Relaxed structures from a DFT study of Pb on Sb's site in Sb2S3 (Pnma)

They can include metastable forms and reference structures, such as a clean host or a free molecule. Learned potentials proposed many of the starting structures, and made any amorphous part.

A periodic cell (PbS36Sb23, charge -1), relaxed in r2SCAN+rVV10 with forces of up to 0.12 eV/Å left:
60
Lattice="0 0 -11.2231 0 -11.4668 0 -11.522 0 0" pbc="T T T"
Pb -0.002 -10.533 -11.022
Sb -9.655 -6.95 -10.573
Sb -1.875 -6.946 -10.564
Sb -5.76 -6.846 -10.394
S -9.615 -1.498 -10.151
S -5.782 -1.455 -10.157
S -1.949 -1.492 -10.15
S -9.526 -9.108 -9.402
S -5.765 -9.115 -9.448
S -1.994 -9.109 -9.407
Sb -7.681 -2.571 -8.882
Sb -3.874 -2.568 -8.881
Sb -0.017 -2.596 -8.881
S 0.001 -6.214 -8.779
S -7.665 -6.15 -8.73
S -3.859 -6.158 -8.725
S -7.688 -0.537 -7.383
S -3.854 -0.535 -7.382
S -0.01 -0.547 -7.398
Sb -11.509 -8.194 -7.239
Sb -7.67 -8.167 -7.232
Sb -3.833 -8.179 -7.225
S -9.6 -3.438 -6.608
S -5.761 -3.428 -6.596
S -1.921 -3.438 -6.612
S -9.604 -7.121 -5.935
S -5.742 -7.11 -5.877
S -1.893 -7.124 -5.939
Sb -9.614 -1.163 -5.625
Sb -1.931 -1.165 -5.626
Sb -5.774 -1.146 -5.615
Sb -7.666 -4.569 -4.858
Sb -3.839 -4.569 -4.86
Sb -11.513 -4.58 -4.849
S -7.685 -10 -4.62
S -3.878 -10.004 -4.616
S -0.022 -10.084 -4.54
S -7.694 -2.286 -3.879
S -3.834 -2.286 -3.88
S -0.002 -2.292 -3.881
Sb -5.779 -8.913 -3.374
Sb -9.62 -9.031 -3.231
Sb -1.936 -9.026 -3.238
S -9.59 -5.201 -3.101
S -5.752 -5.177 -3.101
S -1.917 -5.202 -3.102
S -9.488 -11.062 -1.806
S -2.046 -11.051 -1.804
S -5.765 -10.937 -1.797
Sb -9.58 -3.175 -1.591
Sb -5.74 -3.156 -1.576
Sb -1.905 -3.178 -1.592
S -7.703 -8.039 -1.041
S -3.83 -8.032 -1.031
S -0.001 -8.033 -0.983
S -11.499 -4.269 -0.322
S -7.649 -4.27 -0.334
S -3.825 -4.274 -0.332
Sb -7.68 -10.305 -0.074
Sb -3.852 -10.299 -0.068

A periodic cell (PbS36Sb23, charge +1), relaxed in r2SCAN+rVV10:
60
Lattice="0 0 -11.2231 0 -11.4668 0 -11.522 0 0" pbc="T T T"
Sb -3.773 -10.149 -11.083
Pb -11.305 -10.779 -10.61
Sb -5.807 -6.892 -10.554
Sb -1.992 -6.885 -10.47
Sb -9.597 -6.908 -10.23
S -9.596 -1.635 -10.191
S -5.771 -1.455 -10.211
S -1.929 -1.531 -10.2
S -5.747 -9.119 -9.446
S -1.991 -9.116 -9.372
S -9.508 -9.149 -9.244
Sb -0.022 -2.677 -8.853
Sb -7.626 -2.58 -8.872
Sb -3.866 -2.558 -8.919
S -7.765 -6.193 -8.682
S -3.83 -6.182 -8.749
S -0.003 -6.222 -8.624
S -11.516 -0.571 -7.465
S -7.687 -0.526 -7.415
S -3.852 -0.524 -7.429
Sb -3.921 -8.258 -7.311
Sb -11.423 -8.286 -7.189
Sb -7.67 -8.27 -7.077
S -9.593 -3.436 -6.659
S -1.916 -3.442 -6.677
S -5.754 -3.421 -6.634
S -1.929 -7.166 -5.983
S -5.75 -7.061 -5.964
S -9.591 -7.182 -5.859
Sb -9.586 -1.182 -5.659
Sb -1.945 -1.183 -5.682
Sb -5.767 -1.147 -5.646
Sb -11.49 -4.547 -4.872
Sb -7.655 -4.546 -4.869
Sb -3.842 -4.531 -4.875
S -3.918 -10.052 -4.656
S -7.733 -9.952 -4.578
S -0.099 -10.01 -4.587
S -11.514 -2.28 -3.908
S -7.689 -2.266 -3.906
S -3.833 -2.245 -3.924
Sb -2.034 -8.634 -3.758
Sb -5.804 -8.918 -3.35
Sb -9.731 -9.019 -3.137
S -9.585 -5.219 -3.144
S -5.74 -5.176 -3.137
S -1.916 -5.182 -3.144
S -9.5 -11.092 -1.777
S -5.687 -10.93 -1.812
S -1.619 -10.276 -1.583
Sb -9.583 -3.214 -1.606
Sb -5.746 -3.179 -1.567
Sb -1.876 -3.204 -1.571
S -0.452 -8.589 -1.201
S -7.683 -8.053 -1.009
S -3.892 -7.9 -0.901
S -11.495 -4.362 -0.366
S -7.647 -4.322 -0.359
S -3.811 -4.312 -0.34
Sb -7.596 -10.38 -0.193

A periodic cell (PbS36Sb23, atomic moments summing to 0.5 μB), relaxed in r2SCAN+rVV10:
60
Lattice="0 0 -11.2231 0 -11.4668 0 -11.522 0 0" pbc="T T T"
Sb -3.681 -10.182 -11.1
Pb -11.284 -10.774 -10.73
Sb -5.856 -6.953 -10.594
Sb -1.963 -6.885 -10.394
Sb -9.692 -6.941 -10.164
S -9.592 -1.646 -10.167
S -5.768 -1.49 -10.211
S -1.927 -1.534 -10.163
S -1.956 -9.166 -9.389
S -9.513 -9.21 -9.273
S -5.731 -9.096 -9.342
Sb -3.877 -2.575 -8.901
Sb -0.011 -2.695 -8.809
Sb -7.629 -2.587 -8.836
S -7.832 -6.204 -8.687
S -3.747 -6.154 -8.716
S -0.027 -6.283 -8.551
S -11.518 -0.564 -7.457
Sb -3.937 -8.261 -7.387
S -7.681 -0.506 -7.442
S -3.868 -0.528 -7.44
Sb -7.683 -8.279 -7.096
Sb -11.405 -8.409 -6.981
S -9.592 -3.413 -6.658
S -1.914 -3.412 -6.653
S -5.762 -3.419 -6.63
S -5.756 -7.077 -6.012
S -1.909 -7.152 -5.94
S -9.589 -7.17 -5.814
Sb -9.645 -1.103 -5.664
Sb -5.804 -1.142 -5.654
Sb -1.973 -1.149 -5.656
Sb -11.477 -4.507 -4.882
Sb -7.645 -4.534 -4.856
Sb -3.813 -4.559 -4.812
S -11.417 -10.083 -4.699
S -3.955 -10.058 -4.711
S -7.722 -9.966 -4.646
S -7.67 -2.266 -3.891
S -11.513 -2.225 -3.929
S -3.834 -2.24 -3.923
Sb -2.351 -8.377 -3.772
Sb -5.793 -8.942 -3.434
Sb -9.748 -9.045 -3.251
S -9.591 -5.179 -3.138
S -5.724 -5.186 -3.113
S -1.892 -5.116 -3.116
S -5.668 -10.938 -1.854
S -9.436 -11.097 -1.801
S -1.688 -10.334 -1.672
Sb -9.568 -3.192 -1.576
Sb -5.74 -3.163 -1.561
Sb -1.877 -3.129 -1.512
S -0.486 -8.669 -1.309
S -7.623 -8.045 -0.971
S -3.893 -7.915 -0.846
S -11.502 -4.323 -0.36
S -7.636 -4.326 -0.366
S -3.785 -4.293 -0.34
Sb -7.558 -10.408 -0.236

A periodic cell (PbS36Sb23, charge -1), relaxed in r2SCAN+rVV10:
60
Lattice="0 0 -11.2231 0 -11.4668 0 -11.522 0 0" pbc="T T T"
Sb -5.751 -6.923 -10.469
Sb -1.885 -6.884 -10.451
Sb -9.659 -6.872 -10.426
S -9.613 -1.432 -10.17
S -5.776 -1.445 -10.153
S -1.939 -1.44 -10.172
S -9.589 -9.179 -9.536
S -5.786 -9.193 -9.53
S -1.938 -9.18 -9.529
Sb -7.69 -2.551 -8.901
Sb -3.853 -2.555 -8.904
Sb -0.007 -2.55 -8.936
S -0.013 -6.223 -8.778
S -3.855 -6.252 -8.729
S -7.686 -6.241 -8.716
S -7.693 -0.534 -7.382
S -3.836 -0.539 -7.385
S -0.005 -0.541 -7.379
Pb -11.506 -8.527 -7.139
Sb -7.667 -8.212 -7.098
Sb -3.843 -8.226 -7.095
S -1.904 -3.452 -6.606
S -9.601 -3.445 -6.605
S -5.754 -3.437 -6.634
S -5.745 -7.124 -5.879
S -9.452 -7.14 -5.808
S -2.046 -7.136 -5.834
Sb -9.595 -1.17 -5.619
Sb -5.765 -1.18 -5.63
Sb -1.937 -1.169 -5.622
Sb -11.496 -4.569 -4.869
Sb -3.8 -4.589 -4.861
Sb -7.677 -4.584 -4.849
S -3.854 -10.064 -4.585
S -7.698 -10.049 -4.565
S -0.03 -10.076 -4.529
S -11.516 -2.3 -3.881
S -7.669 -2.286 -3.881
S -3.844 -2.292 -3.884
Sb -9.594 -8.923 -3.309
Sb -1.961 -8.937 -3.332
Sb -5.783 -8.981 -3.229
S -9.581 -5.178 -3.094
S -5.748 -5.209 -3.09
S -1.907 -5.183 -3.099
S -9.622 -10.969 -1.803
S -5.759 -11.023 -1.785
S -1.938 -10.96 -1.787
Sb -5.738 -3.187 -1.588
Sb -9.567 -3.14 -1.598
Sb -1.906 -3.146 -1.604
S -7.677 -8.075 -1.106
S -3.869 -8.062 -1.052
S -0.009 -8.017 -1.034
S -7.661 -4.263 -0.321
S -3.807 -4.27 -0.326
S -11.491 -4.234 -0.35
Sb -0.014 -10.289 -0.058
Sb -7.7 -10.3 -0.045
Sb -3.851 -10.303 -0.019

A periodic cell (PbS36Sb23, charge +1), relaxed in r2SCAN+rVV10 with forces of up to 0.16 eV/Å left:
60
Lattice="0 0 -11.2231 0 -11.4668 0 -11.522 0 0" pbc="T T T"
Sb -3.871 -10.292 -11.207
Sb -9.464 -7.063 -10.55
Sb -5.788 -6.874 -10.502
Sb -1.993 -6.896 -10.409
S -9.617 -1.435 -10.166
S -5.791 -1.429 -10.17
S -1.938 -1.42 -10.177
S -9.587 -9.281 -9.523
S -5.723 -9.161 -9.513
S -1.943 -9.188 -9.494
Sb -7.693 -2.537 -8.886
Sb -3.852 -2.489 -8.877
Sb -0.032 -2.532 -8.914
S -7.663 -6.305 -8.758
S -3.954 -6.21 -8.815
S -0.695 -6.169 -8.117
Sb -3.858 -8.272 -7.394
S -7.695 -0.531 -7.36
S -3.855 -0.479 -7.356
S -0.009 -0.542 -7.34
Pb -11.372 -8.83 -7.14
Sb -7.618 -8.295 -7.093
S -9.598 -3.446 -6.604
S -5.758 -3.421 -6.614
S -1.929 -3.372 -6.596
S -1.753 -6.862 -6.465
S -5.681 -7.154 -5.97
S -9.432 -7.219 -5.854
Sb -9.589 -1.204 -5.574
Sb -5.789 -1.164 -5.612
Sb -1.951 -1.141 -5.572
Sb -7.693 -4.569 -4.857
Sb -11.51 -4.54 -4.85
Sb -3.845 -4.519 -4.869
S -7.637 -10.051 -4.596
S -3.8 -9.878 -4.605
S -11.5 -10.043 -4.48
S -7.686 -2.293 -3.855
S -0.006 -2.284 -3.85
S -3.848 -2.275 -3.836
Sb -9.56 -8.865 -3.395
Sb -5.727 -8.855 -3.411
Sb -1.885 -8.889 -3.109
S -9.602 -5.204 -3.105
S -5.749 -5.204 -3.116
S -1.91 -5.242 -3.128
S -9.557 -10.966 -1.81
S -1.937 -10.968 -1.794
S -5.768 -10.862 -1.801
Sb -1.895 -3.255 -1.564
Sb -5.752 -3.213 -1.579
Sb -9.6 -3.207 -1.546
S -11.516 -8.082 -1.069
S -3.785 -8.028 -1.032
S -7.769 -8.001 -0.949
S -11.501 -4.335 -0.273
S -7.674 -4.321 -0.3
S -3.826 -4.311 -0.307
Sb -7.696 -10.396 -0.086
Sb -11.478 -10.344 -0.076

A periodic cell (PbS36Sb23, charge +1), relaxed in r2SCAN+rVV10 with forces of up to 0.15 eV/Å left:
60
Lattice="0 0 -11.2231 0 -11.4668 0 -11.522 0 0" pbc="T T T"
S -11.51 -4.367 -11.045
Sb -9.483 -6.939 -10.732
Sb -2.029 -6.926 -10.742
Sb -5.756 -6.874 -10.467
S -5.788 -1.411 -10.173
S -9.58 -1.344 -10.087
S -1.965 -1.338 -10.087
S -5.773 -9.173 -9.594
S -9.636 -9.119 -9.604
S -1.897 -9.103 -9.598
S -0.015 -5.658 -9.405
Sb -7.697 -2.54 -8.934
Sb -3.854 -2.533 -8.945
Sb -0.013 -2.454 -8.893
S -7.678 -6.233 -8.825
S -3.854 -6.221 -8.839
S -7.644 -0.536 -7.341
S -3.901 -0.536 -7.345
S -0.014 -0.473 -7.259
Sb -7.675 -8.186 -7.177
Sb -3.82 -8.177 -7.189
Pb -11.512 -8.663 -7.027
S -1.961 -3.457 -6.553
S -9.569 -3.449 -6.554
S -5.764 -3.47 -6.391
S -9.494 -7.095 -5.951
S -5.746 -7.089 -5.951
S -2.003 -7.07 -5.982
Sb -5.769 -1.098 -5.73
Sb -9.641 -1.194 -5.539
Sb -1.896 -1.2 -5.54
Sb -11.517 -4.601 -4.945
Sb -7.691 -4.645 -4.753
Sb -3.821 -4.648 -4.764
S -0.027 -10.073 -4.551
S -7.689 -10.035 -4.64
S -3.876 -10.034 -4.641
S -0.007 -2.321 -3.911
S -7.853 -2.392 -3.598
S -3.683 -2.395 -3.603
Sb -5.779 -8.966 -3.377
Sb -1.985 -8.953 -3.297
Sb -9.576 -8.943 -3.309
S -1.836 -5.32 -3.055
S -9.68 -5.324 -3.048
S -5.758 -5.224 -3.022
S -9.607 -10.983 -1.826
S -5.769 -10.974 -1.82
S -1.953 -10.984 -1.821
Sb -9.492 -3.269 -1.696
Sb -2.022 -3.248 -1.724
Sb -5.748 -3.125 -1.591
S -7.688 -8.082 -1.159
S -0.009 -8.054 -1.164
S -3.874 -8.081 -1.142
S -7.646 -4.218 -0.308
S -3.846 -4.213 -0.311
Sb -7.685 -10.322 -0.08
Sb -3.877 -10.316 -0.058
Sb -0.016 -10.272 -0.057

A periodic cell (PbS72Sb47, charge -1), relaxed in r2SCAN+rVV10:
120
Lattice="0 11.4668 -11.2231 0 -11.4668 -11.2231 -11.522 0 -11.2231" pbc="T T T"
Sb -9.594 -1.162 -28.065
S -7.677 1.427 -26.988
S -7.679 -2.275 -26.314
Sb -9.585 2.576 -25.761
S -9.603 -5.188 -25.541
S -9.608 6.278 -25.533
S -9.603 0.531 -24.214
S -5.781 0.503 -24.214
Sb -9.602 -3.157 -24.027
Sb -5.765 -3.173 -24.021
S -7.689 3.449 -23.458
S -7.686 -4.263 -22.756
S -7.687 7.202 -22.758
Sb -7.689 1.184 -22.466
Sb -3.85 1.193 -22.462
Sb -9.598 4.569 -21.701
Sb -5.726 4.559 -21.69
Sb -9.666 -6.852 -21.615
S -9.604 -1.435 -21.384
S -5.767 -1.433 -21.379
S -1.927 -1.424 -21.382
S -9.602 10.044 -21.382
S -9.594 -9.168 -20.731
S -9.608 2.312 -20.707
S -5.772 2.296 -20.723
S -1.941 2.299 -20.732
Sb -7.683 -2.537 -20.123
Sb -3.846 -2.53 -20.113
Sb -7.682 8.937 -20.112
S -3.857 -6.236 -19.95
S -7.697 -6.238 -19.914
S -7.675 5.229 -19.95
S -3.838 5.227 -19.917
S -7.691 -0.511 -18.601
S -3.843 -0.506 -18.599
S -0.003 -0.512 -18.596
S -7.685 10.961 -18.598
Pb -0.006 2.908 -18.361
Sb -7.696 3.221 -18.421
Sb -7.663 -8.224 -18.307
Sb -3.869 3.241 -18.31
S -9.611 -3.436 -17.828
S -5.764 -3.423 -17.838
S -1.924 -3.425 -17.834
S -9.606 8.041 -17.833
S -5.766 8.044 -17.838
S -1.921 -7.156 -17.154
S -9.611 4.311 -17.153
S -5.708 -7.137 -17.116
S -5.825 4.327 -17.118
S -9.464 -7.155 -17.029
S -2.072 4.309 -17.029
Sb -9.606 -1.163 -16.843
Sb -5.772 -1.16 -16.849
Sb -1.935 -1.162 -16.842
Sb -5.755 10.307 -16.849
Sb -7.705 -4.563 -16.066
Sb -3.851 -4.546 -16.069
Sb -0.005 -4.549 -16.065
Sb -7.677 6.919 -16.068
Sb -3.821 6.903 -16.067
S -3.844 -10.012 -15.778
S -3.856 1.427 -15.768
S -7.687 1.455 -15.775
S -0.009 1.407 -15.707
S -7.683 -2.277 -15.083
S -3.849 -2.275 -15.091
S -0.003 -2.282 -15.085
S -3.844 9.189 -15.083
Sb -5.752 -8.931 -14.478
Sb -1.929 -8.921 -14.498
Sb -9.606 2.545 -14.497
Sb -5.78 2.538 -14.476
Sb -1.953 2.579 -14.54
S -5.76 -5.196 -14.309
S -1.928 -5.189 -14.318
S -5.769 6.268 -14.31
S -1.923 6.276 -14.309
S -1.925 -10.937 -12.991
S -9.61 0.531 -12.989
S -5.755 0.504 -12.991
S -1.937 0.534 -12.989
Sb -9.601 -3.158 -12.802
Sb -5.765 -3.172 -12.794
Sb -1.929 -3.156 -12.804
Sb -1.93 8.308 -12.803
S -3.863 -8.032 -12.257
S -7.668 3.436 -12.258
S -0.006 -8.003 -12.231
S -3.847 3.454 -12.229
S -0.005 3.461 -12.226
S -0.004 -4.244 -11.554
S -3.842 -4.263 -11.533
S -3.843 7.202 -11.535
S -0.003 7.214 -11.534
Sb -0.01 1.179 -11.279
Sb -0.009 -10.255 -11.222
Sb -7.69 1.197 -11.237
Sb -3.853 1.188 -11.242
Sb -5.805 4.555 -10.468
Sb -1.934 4.571 -10.478
Sb -1.864 -6.855 -10.396
S -5.762 -1.433 -10.154
S -1.927 -1.435 -10.16
S -5.764 2.296 -9.495
S -1.927 2.313 -9.483
Sb -3.844 -2.538 -8.899
Sb -0.003 -2.543 -8.906
Sb -0.003 8.94 -8.919
S -0.005 -6.203 -8.726
S -0.004 5.232 -8.727
S -3.837 -0.512 -7.378
S -0.004 -0.52 -7.377
Sb -3.837 3.223 -7.199
Sb -0.004 3.218 -7.204
S -1.92 -3.436 -6.607
Sb -1.924 -1.165 -5.621
Sb -0.003 -4.565 -4.862
S -0.005 1.458 -4.558
S -0.003 -2.295 -3.873

A periodic cell (PbS72Sb47, charge +1), relaxed in r2SCAN+rVV10:
120
Lattice="0 11.4668 -11.2231 0 -11.4668 -11.2231 -11.522 0 -11.2231" pbc="T T T"
S -11.514 -0.546 -29.804
Pb -11.371 2.617 -29.595
Sb -9.588 -1.204 -28.019
S -7.606 1.41 -27.003
S -11.476 1.411 -26.933
S -11.518 -2.284 -26.306
S -7.685 -2.3 -26.301
Sb -9.542 2.593 -25.853
S -9.618 -5.218 -25.536
S -9.596 6.26 -25.548
S -9.57 0.514 -24.263
S -5.722 0.513 -24.217
Sb -9.619 -3.219 -23.966
Sb -5.773 -3.225 -24.012
S -11.47 -8.022 -23.469
S -7.681 3.392 -23.476
S -11.512 7.19 -22.753
S -7.675 7.2 -22.764
S -7.701 -4.329 -22.726
Sb -11.468 -10.299 -22.538
Sb -11.503 1.136 -22.495
Sb -7.722 1.094 -22.545
Sb -3.819 1.174 -22.446
Sb -9.438 -7.038 -21.773
Sb -5.874 4.543 -21.824
Sb -9.625 4.562 -21.689
S -9.611 -1.455 -21.371
S -5.765 -1.456 -21.386
S -1.921 -1.429 -21.403
S -9.592 10.046 -21.398
S -9.641 2.266 -20.765
S -9.541 -9.232 -20.706
S -5.779 2.322 -20.7
S -1.963 2.297 -20.668
Sb -11.52 8.932 -20.175
Sb -7.675 -2.545 -20.103
Sb -3.837 -2.523 -20.106
Sb -7.674 8.948 -20.122
S -7.739 5.2 -19.995
S -4.015 5.26 -20.019
S -7.583 -6.29 -19.918
S -3.774 -6.259 -19.91
S -7.683 -0.513 -18.599
S -3.834 -0.495 -18.594
Sb -3.961 3.178 -18.634
S -7.677 10.951 -18.586
Sb -7.747 3.173 -18.441
Sb -7.556 -8.294 -18.295
S -9.592 -3.435 -17.824
S -5.746 -3.415 -17.839
S -1.919 -3.415 -17.825
S -9.602 8.022 -17.83
S -5.765 8.033 -17.83
S -1.811 4.528 -17.638
S -9.638 4.309 -17.172
S -5.835 4.291 -17.237
S -9.398 -7.235 -17.091
S -5.647 -7.144 -17.094
S -1.885 -7.149 -17.148
Sb -5.76 -1.152 -16.851
Sb -9.591 -1.167 -16.84
Sb -1.92 -1.17 -16.812
Sb -5.772 10.303 -16.848
Sb -7.683 -4.556 -16.069
Sb -0.003 -4.552 -16.069
Sb -11.515 -4.545 -16.07
Sb -3.834 -4.534 -16.061
Sb -7.696 6.904 -16.074
Sb -3.851 6.933 -16.079
S -7.7 1.47 -15.854
S -3.822 1.612 -15.85
S -3.795 -9.996 -15.772
S -11.518 1.466 -15.779
S -7.672 -2.284 -15.074
S -3.831 -2.268 -15.072
S -3.852 9.175 -15.049
Sb -5.769 2.628 -14.681
Sb -9.623 2.578 -14.552
Sb -5.718 -8.921 -14.497
Sb -1.889 -8.891 -14.484
S -5.746 -5.203 -14.307
S -1.915 -5.21 -14.311
Sb -1.908 2.575 -14.345
S -5.772 6.241 -14.328
S -1.912 6.233 -14.334
S -1.923 0.491 -13.055
S -5.801 0.629 -13.06
S -1.907 -10.93 -12.995
S -9.569 0.533 -13.027
Sb -9.598 -3.179 -12.812
Sb -5.756 -3.175 -12.812
Sb -1.905 -3.214 -12.759
Sb -1.928 8.259 -12.808
S -3.787 3.429 -12.322
S -0.023 3.401 -12.293
S -3.811 -8.011 -12.207
S -7.73 3.521 -12.157
S -3.838 -4.273 -11.513
S -0.006 -4.328 -11.482
S -3.842 7.171 -11.532
Sb -7.623 1.147 -11.277
Sb -3.854 1.192 -11.256
Sb -1.894 4.53 -10.538
Sb -2.037 -6.856 -10.298
Sb -5.668 4.627 -10.338
S -5.759 -1.412 -10.168
S -1.907 -1.422 -10.159
S -5.685 2.276 -9.559
S -1.913 2.266 -9.549
Sb -3.833 -2.497 -8.893
Sb -0.012 -2.529 -8.874
S -0.004 5.197 -8.748
S -0.733 -6.176 -8.039
S -3.84 -0.488 -7.36
S -0.003 -0.507 -7.355
Sb -0.003 3.187 -7.204
Sb -3.784 3.179 -7.122
S -1.936 -3.388 -6.582
Sb -1.927 -1.137 -5.596
S 0 -2.288 -3.851

A periodic cell (PbS36Sb23, charge +1), relaxed in r2SCAN+rVV10 with forces of up to 0.11 eV/Å left:
60
Lattice="0 0 -11.2231 0 -11.4668 0 -11.522 0 0" pbc="T T T"
Sb -3.858 -10.265 -11.119
Sb -9.131 -6.515 -10.825
Sb -1.725 -7.006 -10.701
Sb -5.489 -6.816 -10.414
S -1.969 -1.41 -10.154
S -9.669 -1.385 -10.118
S -5.831 -1.414 -10.129
S -1.915 -9.238 -9.626
S -5.704 -9.114 -9.537
S -10.034 -8.499 -9.378
S -11.172 -6.793 -8.97
Sb -0.045 -2.543 -8.954
Sb -7.735 -2.525 -8.855
Sb -3.907 -2.537 -8.907
S -7.573 -6.156 -8.8
S -3.702 -6.229 -8.709
S -0.056 -0.585 -7.316
S -7.73 -0.53 -7.325
S -3.859 -0.547 -7.342
Sb -7.757 -8.214 -7.213
Sb -3.857 -8.209 -7.146
Pb -0.141 -8.752 -6.829
S -9.629 -3.487 -6.567
S -5.79 -3.467 -6.61
S -1.962 -3.503 -6.549
S -5.807 -7.153 -5.952
S -9.528 -7.183 -5.863
S -2.11 -7.143 -5.766
Sb -9.61 -1.232 -5.565
Sb -5.792 -1.213 -5.613
Sb -1.963 -1.227 -5.613
Sb -7.71 -4.586 -4.838
Sb -3.836 -4.606 -4.826
Sb -0.023 -4.599 -4.828
S -7.68 -10.033 -4.659
S -3.887 -10.136 -4.496
S -0.016 -10.149 -4.402
S -7.702 -2.311 -3.835
S -3.909 -2.337 -3.789
S -0.025 -2.337 -3.825
Sb -9.551 -8.89 -3.394
Sb -5.768 -8.92 -3.418
Sb -1.985 -8.927 -3.24
S -5.794 -5.251 -3.06
S -9.613 -5.188 -3.051
S -1.938 -5.213 -3.058
S -9.53 -10.933 -1.857
S -1.92 -10.999 -1.752
S -5.876 -10.92 -1.765
Sb -5.701 -3.196 -1.656
Sb -1.925 -3.16 -1.582
Sb -9.628 -3.126 -1.601
S -0.001 -8.033 -1.158
S -3.805 -8.049 -1.057
S -7.598 -7.931 -1.136
S -3.828 -4.26 -0.297
S -7.705 -4.215 -0.281
S -0.008 -4.243 -0.292
Sb -7.678 -10.225 -0.188
Sb -0.056 -10.303 -0.134

A periodic cell (PbS36Sb23, charge +1), relaxed in HSE06:
60
Lattice="0 0 -11.2231 0 -11.4668 0 -11.522 0 0" pbc="T T T"
Sb -3.865 -10.272 -11.21
Sb -9.443 -7.072 -10.561
Sb -5.782 -6.883 -10.504
Sb -2.001 -6.917 -10.398
S -5.789 -1.434 -10.152
S -1.936 -1.429 -10.155
S -9.614 -1.442 -10.15
S -9.598 -9.262 -9.527
S -1.946 -9.188 -9.501
S -5.716 -9.149 -9.541
Sb -7.691 -2.511 -8.876
Sb -3.856 -2.47 -8.87
Sb -0.029 -2.501 -8.902
S -7.645 -6.334 -8.781
S -3.948 -6.225 -8.829
S -0.726 -6.198 -8.122
Sb -3.879 -8.255 -7.386
S -0.007 -0.554 -7.317
S -7.694 -0.548 -7.338
S -3.852 -0.504 -7.334
Pb -11.365 -8.817 -7.148
Sb -7.603 -8.28 -7.112
S -9.598 -3.434 -6.589
S -5.755 -3.413 -6.598
S -1.93 -3.376 -6.584
S -1.798 -6.888 -6.47
S -5.685 -7.144 -5.988
S -9.412 -7.244 -5.876
Sb -9.591 -1.217 -5.569
Sb -5.79 -1.176 -5.616
Sb -1.949 -1.164 -5.572
Sb -7.695 -4.554 -4.856
Sb -11.51 -4.537 -4.852
Sb -3.845 -4.504 -4.863
S -7.633 -10.04 -4.581
S -3.799 -9.87 -4.58
S -11.503 -10.034 -4.472
S -7.685 -2.304 -3.869
S -0.004 -2.302 -3.868
S -3.847 -2.283 -3.849
Sb -9.565 -8.884 -3.4
Sb -5.727 -8.872 -3.409
Sb -1.884 -8.914 -3.098
S -9.602 -5.189 -3.125
S -5.752 -5.188 -3.13
S -1.908 -5.213 -3.139
S -1.933 -10.959 -1.777
S -9.554 -10.934 -1.801
S -5.78 -10.818 -1.78
Sb -1.896 -3.261 -1.572
Sb -9.598 -3.23 -1.556
Sb -5.75 -3.241 -1.581
S -11.508 -8.088 -1.059
S -3.774 -8.036 -1.019
S -7.771 -8.016 -0.942
S -11.503 -4.31 -0.296
S -7.676 -4.313 -0.313
S -3.822 -4.302 -0.319
Sb -7.705 -10.385 -0.09
Sb -11.482 -10.329 -0.096

A periodic cell (PbS36Sb23, charge -1), relaxed in HSE06:
60
Lattice="0 0 -11.2231 0 -11.4668 0 -11.522 0 0" pbc="T T T"
Sb -5.752 -6.946 -10.482
Sb -1.869 -6.898 -10.452
Sb -9.652 -6.889 -10.437
S -1.937 -1.449 -10.153
S -5.773 -1.457 -10.134
S -9.618 -1.44 -10.149
S -9.588 -9.168 -9.544
S -5.778 -9.189 -9.544
S -1.942 -9.167 -9.535
Sb -7.693 -2.531 -8.895
Sb -3.853 -2.536 -8.894
Sb -0.012 -2.531 -8.927
S -3.856 -6.283 -8.763
S -11.517 -6.239 -8.817
S -7.682 -6.271 -8.745
S -7.695 -0.56 -7.358
S -3.831 -0.562 -7.361
S -0.008 -0.572 -7.356
Pb -11.511 -8.517 -7.147
Sb -7.654 -8.186 -7.105
Sb -3.851 -8.201 -7.105
S -9.6 -3.44 -6.595
S -5.756 -3.422 -6.628
S -1.91 -3.444 -6.594
S -5.744 -7.115 -5.894
S -2.065 -7.144 -5.851
S -9.441 -7.15 -5.83
Sb -9.597 -1.194 -5.618
Sb -5.763 -1.197 -5.625
Sb -1.939 -1.194 -5.619
Sb -11.498 -4.56 -4.882
Sb -7.672 -4.563 -4.854
Sb -3.803 -4.56 -4.864
S -3.858 -10.055 -4.558
S -0.03 -10.075 -4.506
S -7.701 -10.045 -4.539
S -11.516 -2.321 -3.888
S -7.669 -2.294 -3.892
S -3.842 -2.297 -3.892
Sb -1.965 -8.96 -3.322
Sb -9.599 -8.947 -3.3
Sb -5.783 -8.993 -3.228
S -9.578 -5.151 -3.123
S -5.747 -5.181 -3.114
S -1.911 -5.157 -3.128
S -5.761 -10.989 -1.763
S -9.625 -10.939 -1.766
S -1.935 -10.935 -1.759
Sb -9.564 -3.166 -1.6
Sb -5.737 -3.208 -1.596
Sb -1.912 -3.173 -1.607
S -7.669 -8.088 -1.095
S -3.871 -8.072 -1.044
S -0.008 -8.027 -1.02
S -11.497 -4.225 -0.37
S -7.659 -4.254 -0.339
S -3.813 -4.261 -0.341
Sb -7.702 -10.278 -0.031
Sb -3.849 -10.281 -0.014
Sb -0.02 -10.267 -0.048
